First-principles data

PET-OMAD-S (machine-learned potential) gives Sr$_2$Mg$_2$ZnHg$_3$Si$_4$ [P1] (remark: doubtful) a shear sound speed (polycrystalline) of 1.956 km s⁻¹ and an elastic-constant Debye temperature T$_D$ of 234.1 K. PET-OMat-S (machine-learned potential) predicts that CsNbCl$_3$ [P6$_3$/mmc] (remark: without LO-TO splitting) has a highest-frequency Γ mode without LO–TO splitting of 277 cm^-1. MACE-MPA-0 (machine-learned potential) predicts that CoPt$_2$Ge$_4$ [C2/m] has an average volume per atom of 16.6 Å³ per atom. SCAN gives Li3NbS2Se2 [Cmm2] (-1.6% biaxial strain in the (100) plane) (remark: doubtful) a m$_h$* (harmonic average over directions) of 1.880 m_0. PET-MAD-S 1.6 (machine-learned potential) gives blue gold (AuIn$_2$) (+1.8% shear strain between [001] and [110]) a strain energy per atom of 0.386 meV/atom and a shear component of the stress tensor of 0.299 GPa. BEEF-vdW gives SrBi2TiO6 [R3] (remark: doubtful: it includes the strain energy of another functional's geometry) a formation enthalpy of -2.15 eV atom⁻¹. HISS gives BaSrPb [P4/nmm] a single-crystal elastic constant C13 of 16.50 GPa, a single-crystal elastic constant C33 of 43.64 GPa, a single-crystal elastic constant C44 of 11.04 GPa, a ν (Hill average) of 0.251, a v$_L$ (polycrystal) of 2.728 km s⁻¹ and a shear sound speed (polycrystalline) of 1.572 km s⁻¹. Experiment gives PbSe0.5Te0.5 (alloy, Fm-3m) a band gap of 0.3 eV (300 K, optical gap). HSEsol predicts that Pb$_2$SeTe [Pmn2$_1$] has a theoretical min. direct gap of 0.820 eV. r²SCAN predicts that Hf2TiRu [P4/mmm] (-0.75% biaxial strain in the (001) plane) has a unit-cell edge length a of 3.200 angstrom, a length of lattice vector c of 7.081 angstrom, a density of 11.59 g/cc, a mean nearest-neighbor separation of 2.826 angstrom, a minimum distance from Hf to its nearest neighbors of 2.777 angstrom and a first-shell Hf bond distance (max.) of 3.222 angstrom. PET-OMat-S (machine-learned potential) gives Ca$_3$Hg$_2$As$_4$ [C2/m] (on the lattice of Ca3Zn2As4) a VRH shear modulus G of 28.27 GPa, a Hill-averaged Young's modulus of 73.50 GPa, a ν (Hill average) of 0.300, a v$_L$ (polycrystal) of 3.848 km s⁻¹, a shear sound speed (polycrystalline) of 2.057 km s⁻¹ and an elastic-constant Debye temperature T$_D$ of 241.7 K. When TaSe2 (P63/mmc) at ambient pressure is measured, the volume is 21.67 Å³/atom (diffraction). LDA gives 3R-TaSe$_2$ (at 8 GPa) an average volume per atom of 18.6 Å³ per atom. PBEsol gives Ni$_6$AgAuZn$_4$ [I4/mmm] an average volume per atom of 12.1 Å³ per atom. r²SCAN predicts that KLi$_2$AcBi$_2$ [P$\bar{3}$m1] has an average volume per atom of 32.0 Å³ per atom. SevenNet-l3i5 (machine-learned potential) predicts that Ni2CoCuIn2 [P3m1] (+3% biaxial strain in the (0001) plane) has a strain energy per atom of 19.33 meV/atom and an average in-plane stress (σ$_{xx}$ + σ$_{yy}$)/2 (tensile > 0) of 7.102 GPa. In the lab, TaSn2 (Fddd) shows a volume of 22.04 Å³/atom (diffraction). PBEsol gives TaSn$_2$ [Fddd] an average volume per atom of 21.9 Å³ per atom. MACE-MPA-0 (machine-learned potential) predicts that In4AlSb2As3 [R3m] has a formation enthalpy of -0.19 eV atom⁻¹.